ZrMnP (Pnma): calculated and measured properties

Net moment: experiment: 0.6 μB (saturation moment per atom, orthorhombic TiNiSi-type, 2 K, magnetometry); 0.633 μB/atom (at 50 K, by magnetometry, on a single crystal); 0.6333 μB (saturation moment per atom, orthorhombic TiNiSi-type, single crystal, 50 K, magnetometry) | calculated: DFT (r2SCAN) 0.7 μB/atom; DFT (PBEsol) 0.621 μB/atom; DFT (PBE) 0.647 μB/atom; hybrid DFT (HSE06) 0.789 μB/atom; HSE12 0.947 μB/atom